hybrid DFT (HSE06) predicts that LaBi$_2$O$_4$I in P4/mmm, tetragonal has an atomic volume of 20 A^3/atom. In the lab, it shows a volume of 19.32 Å³/atom (diffraction). r2SCAN-L predicts that Ti$_6$O in P$\bar{3}$1m, trigonal (under uniaxial strain of +1.2% in the [0001] direction) has an atomic volume of 15 A^3/atom. In experiments on unstrained Ti6O (P-31m), the volume is 15.43 Å³/atom (diffraction). hybrid DFT (HSE06) predicts that CdZn$_4$Se$_4$Te in R3m, rhombohedral ((11$\bar{2}$0) plane strained biaxially by +1.6%, remaining dimensions unchanged) has a calculated bandgap energy of 0.5 eV. hybrid DFT (HSE06) predicts that Nb3Ga2 in P4/mbm has a minimum optical phonon frequency ω$_{min}$ at the Γ point (imaginary modes negative) of 106.1 cm-1. DFT-PBEsol gives La4As in Pm-3m a minimum optical phonon frequency ω$_{min}$ at the Γ point (imaginary modes negative) of 35.76 cm-1. GW (G0W0 from r2SCAN) predicts that InAl$_3$P$_2$As$_2$ in Pmm2, orthorhombic has a calculated bandgap energy of 2.0 eV. r2SCAN+rVV10 gives ZnNi2AuN in P4/mmm an atomic volume of 12 A^3/atom. MGGAC predicts that Hf2ZrSe4Te2 in P3m1 (remark: doubtful: so small a gap may close between the k-points) has a calculated bandgap energy of 0.1 eV. rVV10 predicts that lead tetrachloride in I$\bar{4}$2m, tetragonal (at a pressure of 6 GPa) has an atomic volume of 24 A^3/atom. Measurements on PbCl4 (C2/c) at ambient pressure find a volume of 30.40 Å³/atom (150 K, diffraction). DFT (LDA) gives Ti3TaGa2C2 in P3m1 a near-Fermi-level density of states (DOS, window half-width ≈ 0.2 eV) of 0.375 states/eV per atom. r2SCAN+rVV10 gives AlB2-type vanadium diboride in P6/mmm, hexagonal an atomic volume of 8 A^3/atom. Experiment gives it a volume of 7.93 Å³/atom (295 K, diffraction). DFT-PBEsol gives Li$_2$CdI$_4$ in P$\bar{4}$2m, tetragonal (-1.2% (001) biaxial strain) a minimum optical phonon frequency ω$_{min}$ at the Γ point (imaginary modes negative) of 39.20 cm-1, an average electronic part of the relative permittivity of 3.941, a direction-averaged n(0) of 1.985 and a n$_e$ − n$_o$ of -0.004. SevenNet-0 (machine-learned potential) predicts that Ca$_2$MgRh$_2$ in Immm, orthorhombic (remark: doubtful: it relaxed to a cell whose proportions differ from the given one's by over 8%) has a minimum optical phonon frequency ω$_{min}$ at the Γ point (imaginary modes negative) of 116.2 cm-1. optB88-vdW gives Co$_4$Ti$_3$Fe in Im$\bar{3}$m, cubic a near-Fermi-level density of states (DOS, window half-width ≈ 0.2 eV) of 1.633 states/eV per atom, a DOS spin polarization near E$_F$ of -33.67 % and a maximum atom-resolved spin moment of 2.575 Bohr magnetons. DFT (LDA) gives Sr3Ga2O6 in I4/mmm a minimum optical phonon frequency ω$_{min}$ at the Γ point (imaginary modes negative) of 86.59 cm-1, an average electronic part of the relative permittivity of 4.152, a direction-averaged n(0) of 2.038 and a n$_e$ − n$_o$ of -0.082. DFT-PBEsol gives Mg$_2$ScPd$_3$ in P4/mmm, tetragonal a near-Fermi-level density of states (DOS, window half-width ≈ 0.2 eV) of 0.459 states/eV per atom, a direction-averaged ω$_p$ of 6.232 eV, an in-plane Drude plasma frequency of 5.979 eV, an intraband plasma frequency ω$_p$ (E ∥ c) of 6.710 eV, a directionally averaged resistivity–mean free path product of 9.526 10⁻¹⁶ Ω m² and a ρλ figure of merit for basal-plane transport of 10.74 10⁻¹⁶ Ω m².